Simulation summary

YAgCoF6 (space group P321); PBE+U; volume 15.2 Å³ per atom
rock salt LiBr; rSCAN; volume 20.7 Å³ per atom [experiment: volume 20.81 Å³/atom (diffraction)]
rock salt RbBr, pressurized to 3 GPa; r2SCAN; volume 35.9 Å³ per atom [experiment: RbBr (Fm-3m) at ambient pressure: volume 40.65 Å³/atom (diffraction)]
rock salt VO; PBE (remark: not the ground state); volume 9.6 Å³ per atom [experiment: volume 8.57 Å³/atom (diffraction)]